Simulation summary

Experiment gives Ti2Ga (P63/mmc) a formation enthalpy of -117 kJ/mol (powder, 298 K, direct synthesis calorimetry). When Ti2Ga in P63/mmc is calculated with DFT-r2SCAN, the E_f is -0.46 eV atom⁻¹. When YbAs in Fm-3m is calculated with BEEF-vdW, the magnetic moment is 0.00 Bohr magnetons per atom. We ran DFT-HSE06 on C15 RbBi₂ and found that its E_f is -0.30 eV atom⁻¹. When CaZn2 in Imma is calculated with DFT-HSE06, the elastic constant C33 is 67.1 GPa, the elastic constant C44 is 22.8 GPa and the elastic constant C66 is 18.3 GPa.